First-principles data

tetragonal intermetallic HfTiAg (space group I4mm), +1% (100) biaxial strain
functional: PET-MAD-S 1.6 (machine-learned potential)
atomic volume: 19 Å³ per atom

Mg2HfGeO6 (space group R3)
functional: GW (G₀W₀@PBEsol)
calculated Eg (direct): 5.772 eV

alpha-N2SZr2
functional: DFT (r2SCAN)
atomic volume: 15 Å³ per atom
experiment: volume = 14.43 Å³/atom (diffraction)

monoclinic ordered W0.5Mo0.5Si2 (space group C2/m), +3% strain applied along the [001] axis
functional: DFT (LDA)
density of states within about 0.2 eV of the Fermi energy: 0.101 states/eV per atom

Ga3As2Sb (space group P3m1)
functional: DFT (LDA)
atomic volume: 24 Å³ per atom

TaW (space group Cmme), -0.5% biaxial strain in the (100) plane
functional: DFT (PBEsol)
density of states within about 0.2 eV of the Fermi energy: 0.689 states/eV per atom
average band velocity magnitude at EF: 5.968 10⁵ m/s
energy relative to the unstrained structure: 0.967 meV/atom
mean biaxial stress (tension positive): -1.888 GPa

rhombohedral ordered Si0.5Sn0.5 (space group R-3m)
functional: DFT (r2SCAN)
calculated Eg (direct): 0.713 eV

Ge3Si5 (space group P3m1), -2% biaxial strain in the (0001) plane
functional: DFT (PBE)
a: 3.848 Å
c-axis lattice parameter: 13.06 Å
mass per unit volume: 3.553 g/cm3
mean nearest-neighbour (NN) spacing: 2.378 Å
shortest Ge–X distance (X in the first shell): 2.382 Å
longest Ge bond length in the first coordination shell: 2.437 Å

monoclinic scandium indium aluminum nitride Sc2InAl2N5 (space group C2/c)
functional: DFT (PBE)
remark: doubtful: it includes the strain energy of another functional's geometry
E_form: -1.3 eV atom⁻¹

AlB2-type B2Zr
functional: DFT (r2SCAN)
remark: without LO-TO splitting
highest Γ-point phonon frequency: 779 cm⁻¹

B2 IK, +0.8% (110) biaxial strain
functional: DFT (PBEsol)
atomic volume: 38 Å³ per atom
experiment: unstrained IK (Fm-3m): volume = 44.09 Å³/atom (diffraction)

GeSSe, atomically thin sheet
functional: HSEsol
remark: doubtful
EA: 5.9 eV

GaSe, sheet
functional: DFT (LDA)
harmonic average of the effective mass of holes over crystal directions: 2.979 mₑ

Sr2SO (space group P4/mmm), on the lattice of Ba2SO
functional: DFT (r2SCAN)
calculated Eg (direct): 2.552 eV

tetragonal O3PbTi, biaxially strained by +2.4% in the (100) plane, cell otherwise fixed
functional: PW91
calculated Eg (direct): 2.828 eV

tetragonal Pb3Se2Sn2Te3 (space group I4mm), P = 6 GPa
functional: PET-OMat-S (machine-learned potential)
atomic volume: 29 Å³ per atom